First-principles data

crystal & symmetry & system & experimental value & theory & remark & result \\
\hline
In2Ga3As4P & I-4m2, #119 & - & - & B3PW91 & - & calculated electronic band gap 1.21 eV \\
Cr3WSb8 & P422, #89 & (110) plane strained biaxially by -3.6% & - & PBEsol+DMFT & - & calculated electronic band gap 0.00 eV \\
BaCu2Sn & R-3m, #166 & using the BaAu2Sn cell parameters & - & GGA-PBEsol & - & phonon-limited in-plane resistivity ρab at 300 K 34.98 uOhm cm; 300 K lattice-scattering resistivity along c 161.5 uOhm cm; EPC constant λ 0.562; mean free path le of conduction electrons at 300 K 5.456 nm \\
HfTiSi & I4/mmm & - & - & r2SCAN meta-GGA & - & unit-cell edge length a 3.746 Å; c 14.60 Å; mass density 8.252 g/cm^3; average nearest-neighbor distance 2.689 Å \\
Fe2AlB2 MAB phase & - & - & saturation moment per atom = 0.5 μB (orthorhombic AlFe2B2 type, powder, SQUID magnetometry) & DFT-LDA & - & magnetic moment per atom 0.46 Bohr magnetons per atom \\
La3Bi6SbAs2 & C2/m, #12 & (010) plane strained biaxially by +0.5% & - & HSE06 hybrid DFT & - & N(E) within ~0.4 eV of EF 0.481 states/eV per atom; strain energy 0.517 meV per atom; ⟨σ∥⟩ (tension positive) 0.578 GPa \\
TiZnGa2 & P4/mmm, #123 & - & - & r2SCAN meta-GGA & - & ΔEf -0.42 eV atom⁻¹ \\
PbFe2S4 & I4/m & - & - & HSE06 hybrid DFT & - & calculated electronic band gap 1.72 eV \\
AgIr2CuAl4 & P4mm & - & - & LDA (VWN) & - & N(E) within ~0.2 eV of EF 0.267 states/eV per atom \\
MgZr2Al & I4/mmm, #139 & - & - & r2SCAN meta-GGA & - & mass density 4.741 g/cm^3; average nearest-neighbor distance 3.050 Å; unit-cell edge length a 4.405 Å; c 8.439 Å; average nearest-neighbor distance at the 12-coordinate Mg site 3.071 Å \\
TaRu & Cmmm, #65 & - & TaRu (P4/mmm): volume = 15.37 Å³/atom (diffraction) & TM & - & volume per atom 15.7 Å³/atom \\
montroydite (HgO) & Pnma & +3.38% shear strain between [100] and [001] & - & HSE06+D3 & doubtful: two programs disagree under rVV10 & calculated smallest direct gap 3.027 eV \\
WNi3Ga2 & P4/mmm & - & - & TPSS & doubtful: it includes the strain energy of another functional's geometry & ΔEf -0.27 eV atom⁻¹ \\
RuIn2 & P4/mmm, #123 & - & - & vdW-DF3-opt1 & - & N(E) within ~0.2 eV of EF 0.445 states/eV per atom; mean Fermi velocity ⟨vF⟩ 7.465 10⁵ m/s \\
Cd2Be2S3Se & Amm2, #38 & - & - & r2SCAN meta-GGA & - & direction-averaged optical dielectric constant 5.555; static refractive index n(0) averaged over directions 2.357 \\
KCd2InSe4 & I-42m & - & - & MACE-MPA-0 (machine-learned potential) & - & lowest optical phonon frequency at Γ (imaginary shown as negative) 35.80 cm⁻¹ \\